Computed values

[DFT (PBEsol)] orthorhombic intermetallic HfPtZn (Pnma), (210) face: work function Φ = 4.28 eV
[G0W0 with the Bethe-Salpeter equation (from r²SCAN)] orthorhombic BiTaO4: calculated optical gap E_opt from G_0W_0 plus the Bethe-Salpeter equation = 4.36 eV, G0W0-BSE energy of the first direct exciton = 4.41 eV, calculated Eb of the optical-gap exciton = 0.36 eV; vs experimental value: BiTaO4 (phase not stated): band gap = 2.7 eV
[HSE06 hybrid DFT] monoclinic SbTeSe (C2/m): calculated Eg = 0.38 eV
[r²SCAN+rVV10] monoclinic Ga3V(NO2)4(NO3)16 (C2), (11-2) face (remark: perhaps lowered by a distortion): specific surface energy = 0.24 J m-2
[r2SCAN meta-GGA] tetragonal potassium tungsten oxide (K2WO4) (I4/mmm): cell volume per atom = 14.8 A^3/atom; vs experimental value: K2WO4 (C2/m): volume = 18.36 Å³/atom (diffraction)
[r²SCAN+rVV10] Cu2HgSnTeSe3 (Cm), neutral Cu vacancy, Cu-rich: E_form = 0.35 eV
[r²SCAN+rVV10] CdGaSbTe (R3m): bulk elastic modulus = 48 GPa
[r2SCAN meta-GGA] orthorhombic barium lutetium oxide (Ba2Lu2O5) (Pbam): electron density-of-states effective mass = 0.94 m_e, density of states effective mass of holes mdh = 6.08 m_e, minimum energy separation to the next conduction band for states near the CBM = 0.21 eV, electron effective mass in the lightest direction = 0.67 m_e, effective electron mass mn* in the direction of largest mass = 1.25 m_e, energy of the lowest opposite-spin conduction state above the conduction band minimum = 0.00 eV